Simulation summary

Within PET-OMAD-S (machine-learned potential), ZnCdSeTe (space group P3m1, trigonal) (-1% equibiaxial strain in (112̄0)) is found to have a volume of 28 Å3/atom.

Within r2SCAN+D3(BJ), In2S2Se (space group P-3m1) (remark: doubtful: it includes the strain energy of another functional's geometry) is found to have a ΔHf of -0.5 eV atom⁻¹.

Na₂Ba₆BiAsO₁₂ (space group R3̄, rhombohedral) was studied in DFT-LDA, where its density ρ equals 6.388 g/cm3, its average nearest-neighbor distance equals 2.192 angstrom, its lattice parameter a equals 10.12 angstrom, its lattice constant c equals 11.83 angstrom and its average As-site bond length (6 nearest neighbors) equals 1.893 angstrom.

Within r²SCAN, Cu (space group Fm-3m) is found to have a bulk modulus K of 164 GPa. In experiments on it, the bulk modulus is 140 GPa (fcc).

NaMgNdHg (space group F4̄3m, cubic) was studied in GGA-PBEsol (remark: not the ground state), where its DOS near EF (about ±0.2 eV) equals 2.366 states/eV per atom, its mean carrier speed at the Fermi energy equals 1.242 10⁵ m/s, its spin polarization P close to the Fermi level equals 58.18 %, its VRH shear modulus G equals 12.16 GPa, its aggregate Young's modulus Y (VRH) equals 32.23 GPa and its C11 equals 37.01 GPa.

HgSbSe₂ (space group R3̄m, rhombohedral) (lattice parameters set to HgSbS₂ values) was studied in GGA-PBE, where its DOS near EF (about ±0.2 eV) equals 0.464 states/eV per atom and its mean carrier speed at the Fermi energy equals 7.299 10⁵ m/s.

MoWS₄ (space group P6̄m2, hexagonal) (-0.5% equibiaxial strain in (0001)) was studied in GGA-PBEsol, where its calculated E_gap equals 0.8 eV. When unstrained MoWS4 (alloy, P63/mmc) is measured, the band gap is 1.4 eV (photoluminescence at ambient conditions).

Fe₅Co₂ (space group Fmmm, orthorhombic) (-2.4% equibiaxial strain in (001)) was studied in PET-OMat-S (machine-learned potential), where its E_strain equals 13.63 meV/atom and its half-trace of the in-plane stress tensor (compression negative) equals -8.315 GPa.

SnPb2SeTe2 (space group P-3m1) (+2.4% uniaxial strain along [11-20]) was studied in SevenNet-0 (machine-learned potential), where its E_strain equals 2.403 meV/atom and its uniaxial tensile stress (negative in compression) equals 0.951 GPa.

LaNi₂SnSi (space group I4mm, tetragonal) was studied in PET-OMat-S (machine-learned potential), where its volume equals 19 Å3/atom.

wurtzite zinc selenide (space group P6₃mc, hexagonal) was studied in GGA-PBEsol, where its bulk modulus K equals 65 GPa. Experiment gives ZnSe (zincblende, F-43m) a bulk modulus of 62 GPa (ultrasonic).

A 2D form of WSeTe was studied in HSE06@PBE, where its ionization potential (IP) equals 4.9 eV.

Ge₂BiSbTe₅ (space group R3m, rhombohedral) (shear strain of +1.5% between the [112̄0] and [0001] directions) was studied in rev-vdW-DF2, where its average nearest-neighbor distance equals 2.971 angstrom, its minimum distance from Te to its nearest neighbors equals 2.838 angstrom and its longest Te bond length in the first coordination shell equals 3.264 angstrom.

Within MACE-MPA-0 (machine-learned potential), HfSi5N8 (space group R-3m) is found to have a softest optical mode frequency at q = 0 (negative if unstable) of 117.7 cm-1.

ZrNb₂V₃N₆ (space group P3m1, trigonal) (+1% uniaxial strain parallel to [0001]) was studied in PET-OMAD-S (machine-learned potential), where its volume equals 10 Å3/atom.

W₂TeO₉ (space group Cmmm, orthorhombic) (shear strain of +4.5% between the [100] and [001] directions) was studied in SCAN (remark: doubtful), where its average electron effective mass equals 0.26 m₀.